DFT results

formula, space group, case, theory, remark, result, lab value
NiO, -, "sheet, -1.5% biaxial strain in its plane", PBEsol, -, net magnetic moment μ 0.50 Bohr magnetons per atom, -
In₂GaN₃, P3m1, -, PET-MAD-S 1.6 (machine-learned potential), -, E_f -0.23 eV atom⁻¹, -
Rb2Fe2Zn4O7, P42/mnm, -, r2SCAN, -, largest atomic spin magnetic moment 3.520 Bohr magnetons, -
SnSiS₂Se₂, -, "isolated sheet, ε_biax = +3% in plane", LDA, doubtful, ionization potential 6.31 eV, -
Al2TeSe, R3m, -, PBE+D3(BJ), -, electron effective mass 0.36 mₑ, -
GaAlAsP, Cm, "uniaxial strain ∥ [100]: +3%, transverse dimensions constant", r2SCAN, -, mean nearest-neighbour distance 2.410 Å; minimum distance from Ga to its nearest neighbors 2.402 Å; longest Ga bond length in the first coordination shell 2.475 Å, -
NiFe, Pm3̄m, -, PBEsol, -, a-axis length 2.807 Å; D_calc 8.604 g/cc; mean nearest-neighbour distance 2.431 Å; minimum nearest-neighbour distance for Ni 2.431 Å, "NiFe (tetrataenite, P4/mmm): density 8.28 g/cm³"
GaLuO3, Imm2, -, PBEsol, without LO-TO splitting, maximum zone-center phonon frequency (no LO-TO splitting) 762 cm⁻¹, -
SnPtS2Se2, P3m1, +3.38% shear strain between [11-20] and [0001], PBE0@PBE, doubtful, calculated minimum direct band gap 2.445 eV, -
ZrSi2, Cmcm, +2.4% biaxial strain in the (001) plane, PBE, -, longest Zr bond length in the first coordination shell 3.066 Å; relative change in the (001) interplanar spacing -1.251 %, -
WMo₃S₅Se₃, Pm, [010] axis strained uniaxially by +3%, PBE+D3(BJ), -, longest S bond length in the first coordination shell 2.429 Å; mean ε_trans -0.550 %, -
Pb2ScTaO6, P4/mmm, -, PBE, -, atomic volume 13.8 A^3/atom, -
RbCdSb, P4/nmm, +1.2% equibiaxial strain in (001), rSCAN, -, E_strained − E_unstrained 1.359 meV atom⁻¹; mean in-plane stress (negative in compression) 0.530 GPa, -
EuAlGe, P6̄m2, -, PBEsol, -, atomic volume 22.2 A^3/atom, -
Si₂CGe, P3m1, "+1.6% biaxial strain parallel to (112̄0), zero out-of-plane strain", PBE, -, density of electronic states g(E) within roughly 0.2 eV on either side of the Fermi level 0.187 states/eV per atom, -
Sn₄ZnSe₅, I4/mmm, -, PET-OMAD-S (machine-learned potential), -, incompressibility 47 GPa, -
cubic PbTiO₃, -, -, LDA+U, -, calculated minimum direct band gap 2.001 eV, -
YScAlN3, P3m1, -, LDA (VWN), -, calculated minimum direct band gap 1.435 eV, -
CuAu-ordered GaP₀.₅As₀.₅, -, -, GW (G0W0@PBE), -, calculated band gap 1.67 eV, "GaP0.5As0.5 (alloy, F-43m): band gap 2.0 eV (300 K)"
Hf₂Zr₂TiO₁₀, R3̄m, -, SevenNet-l3i5 (machine-learned potential), without LO-TO splitting, maximum zone-center phonon frequency (no LO-TO splitting) 642 cm⁻¹, -
15R-ZnS, R3m, -, HSEsol, -, calculated minimum direct band gap 3.264 eV, "ZnS (zincblende, F-43m): band gap 3.8 eV (direct)"
Rb₂HfCl₆, Fm3̄m, lattice fixed to that of Cs₂HfCl₆, PBEsol, -, calculated minimum direct band gap 4.015 eV, -
MoTe₂, -, "isolated sheet, ε_biax = +1% in plane", PBE, -, ionization potential 4.88 eV, -
ordered W₀.₅Mo₀.₅O₃, P4/n, -1.2% equibiaxial strain in (001), PBEsol, -, atomic volume 13.2 A^3/atom, -
8H-SiC, P63mc, -, r2SCAN, -, E_f -0.36 eV atom⁻¹, SiC (phase not stated): formation enthalpy -0.325 eV/atom (298 K)
Pt₃Cd₃Ga₂, Pmm2, -, PBE, doubtful: it includes the strain energy of another functional's geometry, E_f -0.17 eV atom⁻¹, -
Y₂Sc₃N₅, Immm, -, PBEsol, -, atomic volume 12.5 A^3/atom, -
Hf₃NbO₈, Amm2, [010] axis strained uniaxially by -3%, PBEsol, -, atomic volume 10.6 A^3/atom, -
Ta₂N, P3̄1m, [0001] axis strained uniaxially by -1.2%, PBE, doubtful, E_strained − E_unstrained 1.852 meV atom⁻¹, -
HfZrWC, P-6m2, on the lattice of HfTiWC, r2SCAN, -, density of electronic states g(E) within roughly 0.2 eV on either side of the Fermi level 0.751 states/eV per atom, -
ordered Ta₀.₅Nb₀.₅C, P6̄m2, "+1.6% biaxial strain parallel to (0001), zero out-of-plane strain", LDA, -, wavenumber of the lowest-lying optical phonon at the Brillouin zone centre (negative if imaginary) 204.8 cm⁻¹, -
rutile SnO₂, P4₂/mnm, +2% equibiaxial strain in (110), rigid-ion Morse (force field), -, E_strained − E_unstrained 14.50 meV atom⁻¹; mean in-plane stress (negative in compression) 9.301 GPa, -